Calculated properties

PbSiGe$_{2}$ (space group P$\bar{4}$m2) (on the lattice of SnSiGe2) was studied in r²SCAN+rVV10 (remark: doubtful), where its D(E) averaged from about 0.2 eV below to about 0.2 eV above E$_{F}$ equals 0.047 states/eV per atom.

Within TPSS, Sb$_{2}$O$_{4}$Se (space group C2/m) (at 6 GPa) is found to have a D(E) averaged from about 0.2 eV below to about 0.2 eV above E$_{F}$ of 0.327 states/eV per atom.

Within SCAN, delta2-molybdenum mononitride (+1.5% biaxial strain in the (0001) plane) is found to have a D(E) averaged from about 0.2 eV below to about 0.2 eV above E$_{F}$ of 0.468 states/eV per atom and a Fermi-surface average of v$_{F}$ of 7.002 10⁵ m/s.

the Ca-In compound Ca$_{3}$In (space group Fm$\bar{3}$m) (+2% biaxial strain in the (001) plane, other dimensions held) was studied in DFT (PBEsol), where its D(E) averaged from about 0.2 eV below to about 0.2 eV above E$_{F}$ equals 0.705 states/eV per atom, its Fermi-surface average of v$_{F}$ equals 4.100 10⁵ m/s, its energy relative to the unstrained structure equals 4.032 meV per atom and its half-trace of the in-plane stress tensor (compression negative) equals 1.067 GPa.

Within DFT (PBE), MoAs (molybdenum monoarsenide) (space group P6$_{3}$/mmc) (on the lattice of CrAs) is found to have a D(E) averaged from about 0.2 eV below to about 0.2 eV above E$_{F}$ of 1.141 states/eV per atom and a Fermi-surface average of v$_{F}$ of 3.208 10⁵ m/s.

In the lab, unstrained BiFeO3 (rhombohedrally distorted perovskite, R3c) shows an ordered moment of 4.11 μB (single crystal, for Fe). Within DFT (PBEsol), BiFeO$_{3}$ (BFO) (space group R3c) (+1.5% biaxial strain in the (0001) plane) (remark: not the ground state) is found to have a D(E) averaged from about 0.2 eV below to about 0.2 eV above E$_{F}$ of 0.622 states/eV per atom, a degree of spin polarisation around E$_{F}$ of -59.85 %, a highest spin moment of any atom of 2.888 Bohr magnetons, an energy relative to the unstrained structure of 3.808 meV per atom and a half-trace of the in-plane stress tensor (compression negative) of 3.748 GPa.

the lithium vanadium niobium selenide Li$_{2}$VNbSe$_{6}$ (space group P4/m) was studied in DFT (PBE), where its D(E) averaged from about 0.2 eV below to about 0.2 eV above E$_{F}$ equals 0.401 states/eV per atom.

Within DFT (r2SCAN), CoCuGe2 (space group Pmn21) is found to have a D(E) averaged from about 0.2 eV below to about 0.2 eV above E$_{F}$ of 0.366 states/eV per atom.